compound, space group, case, method, remark, result, measured
"germanium with gallium and antimony concentrations of 10^19.92 and 10^16 cm⁻³ respectively, grown at 900 °C under a hydrogen partial pressure of 10^−1 bar and post-annealed at 300 °C", -, -, VASP (PBEsol with hybrid band edges), "in holes, at the solubility limit", log10 of the doping limit in cm⁻³ 20.67, -
KZnAs, P4/nmm, -, r2SCAN+rVV10, -, heat of formation -0.56 eV/atom, -
Ga10Lu5O24Sc, C2, -, DFT (r2SCAN), -, crystallographic density D_x 7.36 g/cm3; signed distance to the hull of all other phases (positive above) 53 meV per atom; energy of cohesion 5.79 eV/atom, -
CLaO, C2/m, compare: mixture, DFT-PBE, -, V_atom (PBE) 17.46 Å³ per atom; ΔE_f (PBE) -1.899 eV/atom, formation enthalpy -2.313 eV/atom (CO equilibrium pressure over La2O3 + C)
"two-thirds F-terminated, one-third N-terminated Si(111) surface held at +3% strain", -, -, our DFT code (LDA), counted from the hydrogen-terminated face, surface stress change Δτ 4.44 N/m, -
"Si with 41% Ge, doped with 10^20 cm⁻³ Ga, grown at 500 °C", -, -, VASP (PBEsol), -, log10 p (cm^-3) 20.00; chemical-potential supersaturation 0.0220 eV, -
AlPt2Zr, Fm-3m, -, DFT (r2SCAN), -, calculated electronic band gap 0.00 eV, -
"32 nm P-doped Si (3.1×10¹⁹ cm⁻³) on B-doped Si (2×10¹⁷ cm⁻³), annealed at 1250 °C for 0.028 s", -, -, VASP (r2SCAN) with the Fermi model, -, sheet resistance (R_sh) 742 Ω/sq; electrically active surface concentration 3.07 10¹⁹ cm⁻³, -
GaPd2Pt3, P63/mcm, (11-21) slab, DFT (r2SCAN), -, surface energy per unit area 1.69 J/m², -
InNaO2, I41/amd, -, DFT (r2SCAN), -, heat of formation -1.82 eV/atom, -
PrNb6Sn6, P6/mmm, interstitial O, DFT (r2SCAN), 4f moments left out, O–host binding energy for a single guest atom 2.01 eV; change in cell volume induced by one extra oxygen atom 7.0 Å3; change in the cell's net magnetic moment due to a single oxygen interstitial 0.00 μ_B, -
c-BP, -, -, GW (G0W0 from r2SCAN), -, calculated electronic band gap 2.14 eV, band gap 2.0 eV (300 K)
F6GaRh, R-3, -, DFT (r2SCAN), -, volume 11.6 Å³ per atom, -
MgWN2, P63/mmc, (10-10) surface, DFT (r2SCAN), -, surface energy per unit area 2.75 J/m², -
ThAl2, P6/mmm, -, DFT (r2SCAN), -, crystallographic density D_x 6.75 g/cm3; energy of cohesion 4.88 eV/atom; electronic DOS g(E_F) 0.153 per eV per atom, "density 6.85 g/cm³ (AlB2 type, powder, X-ray density)"
ClGdO, P-6m2, face: (0 0 1), DFT (r2SCAN), -, ⟨γ⟩_Wulff 0.55 J/m²; area fraction of the dominant facet family in the Wulff shape 43 %; Wulff shape flatness 2.5; particle elongation (Gibbs–Wulff construction) 1; Wulff crystal sphericity 0.82; energy of formation for a particle 5 nanometres in size -3.062 eV/atom, -